Calculated properties

The (110) surface of Ti4VGa5 [P4/mmm] (7.7 Å film) was studied in GGA-PBEsol, where its computed band gap equals 0.0 eV.
A two-dimensional (2D) nanosheet of rhombohedral Bi2Se2Te [R3m, rhombohedral] (1L nanosheet) was studied in HISS, where its computed band gap equals 1.6 eV. Experimentally, bulk Bi2Se2Te (alloy, R-3m) has a band gap of 0.25 eV (ARPES at 10-80 K).
Within GGA-PBEsol, hexagonal AsFr3(0001) [P6_3/mmc, hexagonal] (film thickness 17.0 Å) is found to have a computed band gap of 0.0 eV.
Within r2SCAN+D3(BJ), the (001) facet of monoclinic sodium hexafluoroscandate (Na3ScF6) [P2_1/c, monoclinic] (film thickness 4.1 Å) is found to have a computed band gap of 6.7 eV.
A (101) slab of LaSc5Zn4 (thickness ≈ 10 Å, indices referred to the ordered cell, Zr substituted for the outermost Sc) was studied in HSE, where its computed band gap equals 0.0 eV.
tetragonal CsO4OsRb(100) [I-4, tetragonal] (film thickness 6.6 Å) was studied in HSE, where its computed band gap equals 2.6 eV.
Within LAK, the (110) surface of Al2CO [I-42d] (7.8 Å film) is found to have a computed band gap of 1.5 eV.
A (110) slab of ordered Zr0.5Ti0.5Pd (approximately 13 Å thick, indexed in the unit cell of the ordered structure) was studied in HSE, where its computed band gap equals 0.0 eV.
The (0001) surface of Mn3Fe [P63/mmc] (11.7 Å film) was studied in GGA-PBEsol, where its computed band gap equals 0.0 eV.
Pb3Sn3SeTe5 [P2/m] was studied in HSE, where its computed band gap equals 0.1 eV.
Within HSE, orthorhombic ordered Cs0.5K0.5C(010) [Pnma, orthorhombic] (film thickness 11.7 Å) is found to have a computed band gap of 3.4 eV.
Within HSE, the (001) surface of IrPTe [P21/c] (12.1 Å film) is found to have a computed band gap of 0.6 eV.